{"compound": "HfTa2Mo", "space_group": "P4/mmm", "method": "HSE06 hybrid DFT", "mean density of states in a window of roughly ±0.2 eV centred on EF [states/eV per atom]": 0.966, "Fermi velocity averaged over the Fermi surface [10⁵ m/s]": 4.716}
{"compound": "CdZn3Se4", "space_group": "P-43m", "method": "r²SCAN+D4", "theoretical Eg (direct) [eV]": 1.573, "measured": "CdZn3Se4 (alloy, F-43m): band gap 2.46 eV (film, 15 K, photoluminescence)"}
{"compound": "ordered Ta0.25Nb0.75As0.5P0.5", "space_group": "Cm", "system": "(001) biaxial strain, ε = -1.2%", "method": "HSE03+SOC", "ΔE vs. the undeformed cell [meV/atom]": 4.512, "mean in-plane stress σ∥ (positive = tensile) [GPa]": -3.738}
{"compound": "InB3Sb4", "space_group": "R3m", "system": "at 10 gigapascals", "method": "HSE12", "theoretical band-gap energy [eV]": 0.00}